rVV10 gives C6H8N8O8 in C2/m (at 3 GPa) a V/N of 8.6 A^3/atom. In the lab, C6H8N8O8 (C2/m) at ambient pressure shows a volume of 9.69 Å³/atom (294 K, diffraction).
PET-MAD-S 1.6 (machine-learned potential) gives PdPtSb4 in Fd-3m a V/N of 24.2 A^3/atom.